{"compound": "AlHfZr₆", "space_group": "P6̄m2, No. 187", "method": "TM", "E_form [eV atom⁻¹]": -0.11}
{"compound": "CdGa4Bi4Te", "space_group": "R3m", "method": "HSE06 hybrid DFT", "E_form [eV atom⁻¹]": -0.14}
{"compound": "SnHgAgCuS₄", "space_group": "I4̄, No. 82", "method": "HSE06 hybrid DFT", "E_form [eV atom⁻¹]": -0.35}
{"compound": "Ge₃In₂S₆", "space_group": "R3m, No. 160", "method": "r2SCAN meta-GGA", "remark": "doubtful: it includes the strain energy of another functional's geometry", "E_form [eV atom⁻¹]": -0.43}
{"compound": "Ba2Sr2AsSbI2", "space_group": "P2/m", "method": "r2SCAN+D3(BJ)-ATM", "E_form [eV atom⁻¹]": -1.75}
{"compound": "Ca₂Rb₂H₄ClF", "space_group": "I4/mmm, No. 139", "method": "DFT-LDA", "E_form [eV atom⁻¹]": -1.32}
{"compound": "RhIrScMg", "space_group": "F4̄3m, No. 216", "method": "DFT-LDA", "E_form [eV atom⁻¹]": -0.74}
{"compound": "In2Al5As4Sb3", "space_group": "R3m", "method": "MACE-MPA-0 (machine-learned potential)", "E_form [eV atom⁻¹]": -0.26}
{"compound": "Zn₂Ir₂LaB", "space_group": "P4/mmm, No. 123", "method": "r2SCAN meta-GGA", "E_form [eV atom⁻¹]": -0.62}
{"compound": "AlNi₄PdP", "space_group": "P4/mmm, No. 123", "method": "rVV10", "E_form [eV atom⁻¹]": -0.52}
{"compound": "Ti2B", "space_group": "R3m", "method": "MS-B86bl", "remark": "doubtful: it includes the strain energy of another functional's geometry", "E_form [eV atom⁻¹]": -0.49}
{"compound": "Pd₁₀TaHf", "space_group": "C2/m, No. 12", "method": "DFT (PBEsol)", "E_form [eV atom⁻¹]": -0.53}
{"compound": "ZnCd₃STe₃", "space_group": "P3m1, No. 156", "method": "r2SCAN meta-GGA", "E_form [eV atom⁻¹]": -0.59}
{"compound": "InAl₂Ag₃Zr₆", "space_group": "Cmmm, No. 65", "method": "DFT (PBEsol)", "E_form [eV atom⁻¹]": -0.28}
{"compound": "Nb5Hf", "space_group": "C2/m", "method": "PET-OMAD-S (machine-learned potential)", "E_form [eV atom⁻¹]": 0.03}
{"compound": "RhLa₂CaBa", "space_group": "P4/mmm, No. 123", "method": "PET-OMAD-S (machine-learned potential)", "E_form [eV atom⁻¹]": -0.23}
{"compound": "Cu2TeF6", "space_group": "P-31m", "method": "SevenNet-l3i5+D3(BJ) (machine-learned potential)", "E_form [eV atom⁻¹]": -1.57}
{"compound": "Pt₂Nb", "space_group": "I4/mmm, No. 139", "method": "BLYP", "E_form [eV atom⁻¹]": -0.71}
{"compound": "Zn₂CdS₂Se", "space_group": "I4̄m2, No. 119", "method": "DFT (PBEsol)", "E_form [eV atom⁻¹]": -0.69}
{"compound": "Pb2Sn2Se3Te", "space_group": "Pmmm", "method": "MACE-MPA-0 (machine-learned potential)", "E_form [eV atom⁻¹]": -0.46}
{"compound": "potassium sulfide", "space_group": "P4₂/mnm, No. 136", "method": "MACE-MPA-0+D3(BJ) (machine-learned potential)", "E_form [eV atom⁻¹]": -1.04, "observed": "K2S (Fm-3m): formation enthalpy -376.6 kJ/mol (298 K, review of thermochemical data)"}
{"compound": "Au₅W", "space_group": "Cmmm, No. 65", "method": "AM05", "remark": "doubtful: it includes the strain energy of another functional's geometry", "E_form [eV atom⁻¹]": 0.37}
{"compound": "Bi₃GaHf₂", "space_group": "P4̄m2, No. 115", "method": "MS-B86bl", "E_form [eV atom⁻¹]": -0.22}
{"compound": "RhNaCs₂F₆", "space_group": "Fm3̄m, No. 225", "method": "BLYP", "E_form [eV atom⁻¹]": -2.64}